tetragonal ThSiO4 (thorium orthosilicate) (space group No. 141); HSE06; Young's modulus in HSE06 167 GPa; shear modulus in HSE06 62 GPa; bulk modulus in HSE06 177 GPa; Young's modulus over density 25.0 GPa cm³/g
triclinic Li5Cu6(P2O7)4 (space group No. 2); r2SCAN+U; density 3.66 g/cm³; energy above competing phases 17 meV/atom; states at Fermi level 0.18 per eV per atom
orthorhombic CaMoO3; r2SCAN+U; lead of the lowest order, collinear or not, over parallel spins 39 meV per magnetic atom
monoclinic Sr3Al2O6 (tristrontium aluminate) (space group No. 15); r2SCAN; shear modulus 51 GPa; Young's modulus 119 GPa
Sc3GeSe2 (space group Immm); r2SCAN; volume 20.7 Å³/atom
rhombohedral CaSnO3 (calcium tin oxide) (space group No. 148); HSE06; calculated least direct gap 5.08 eV; calculated band gap with spin-orbit coupling 4.80 eV [experiment: band gap 4.4 eV (powder, optical absorption)]
Ag2I3Cl (space group P-1); r2SCAN+rVV10; shear modulus 6 GPa; Young's modulus 17 GPa
orthorhombic Nb3GaSi (space group No. 65), (130)-oriented surface; r2SCAN; work function 4.37 eV
alpha-PbO2-type germanium oxide; HSE06; calculated least direct gap 3.98 eV [experiment: GeO2 (rutile, P42/mnm): band gap 4.68 eV (10 K, optical absorption)]
rhombohedral As2Te2S (space group No. 166); r2SCAN+rVV10; shear modulus 23 GPa; Young's modulus 58 GPa
rhombohedral Ba5Y3S8 (space group No. 166); r2SCAN; volume 27.6 Å³/atom
rhombohedral SrNi2(AsO4)2 (space group No. 148); r2SCAN+U; volume 12.1 Å³/atom
NdTa2O6F (space group Imma); HSE06 under pressure (with r2SCAN's cells and pressures) (remark: 4f levels left out); least direct HSE06 gap's slope with the logarithm of the volume -4.01 eV
half-Heusler TiPtSn; r2SCAN; density 10.13 g/cm³; energy above competing phases -257 meV/atom; cohesive energy 5.45 eV/atom
rhombohedral HgAl2Sb2O7 (space group No. 155), (01-12)-oriented surface; r2SCAN; surface energy 0.67 J/m2
tetragonal LaB4 (lanthanum tetraboride) (space group No. 127); r2SCAN; shear modulus 161 GPa; Young's modulus 368 GPa
hexagonal Zr2Fe3Si (space group No. 194), (10-11)-oriented surface; r2SCAN; surface energy 2.47 J/m2
Zn2GeSiN4 (space group P21); DD-RSH-CAM with spin-orbit coupling; calculated band gap 4.76 eV
cubic CuBe4Al (space group No. 216); r2SCAN; magnetic moment 0.00 μB/atom
Sc6Co2Ge (space group P-62m); r2SCAN; shear modulus 23 GPa; Young's modulus 63 GPa
triclinic Rb2SnO2 (space group No. 2); DD-r2SCANH with spin-orbit coupling; calculated band gap 3.35 eV
HfRh3 (space group Pm-3m); r2SCAN; density 13.49 g/cm³; energy above competing phases -96 meV/atom; states at Fermi level 0.80 per eV per atom
SrLaAu3 (space group Cmcm); r2SCAN; shear modulus 20 GPa; Young's modulus 53 GPa
tetragonal Mg2Co5GeB2 (space group No. 127); r2SCAN+DMFT at 600 K with a fixed double counting; magnetic ions' share of the states at the poorer edge of the gap by DMFT, taken as 0 if there is no gap or a wide band sets it 0.00 %
orthorhombic Ti2Sn3O10 (space group No. 35); r2SCAN; shear modulus 104.9 GPa; Young's modulus 271 GPa
defect chalcopyrite cadmium gallium telluride (space group No. 82); HSE06+D3; formation energy -0.43 eV/atom
tetragonal CuMnTeO6 (space group No. 102); r2SCAN; formation energy -1.28 eV/atom
FeTiTaO6 (space group P42nm); r2SCAN+U; bulk modulus 227 GPa
tetragonal V4Mo3Al (space group No. 123), (112)-oriented surface; r2SCAN; surface energy 2.65 J/m2
HfTiO4 (space group P2/c); r2SCAN+U; calculated band gap 3.79 eV [experiment: HfTiO4 (orthorhombic, Pbcn): optical gap 3.42 eV (film, as deposited, indirect allowed transition, XPS Hf:Ti 0.48:0.52, optical absorption)]
cubic PdBe5 (space group No. 216); the RPA on formation and cohesion (on r2SCAN's orbitals); cohesive energy by the RPA 3.57 eV per atom; formation energy by the RPA -0.318 eV per atom
fresnoite-type Ba2VSi2O8; r2SCAN+U (remark: the magnetic order is undecided); magnetic moment 0.00 μB/atom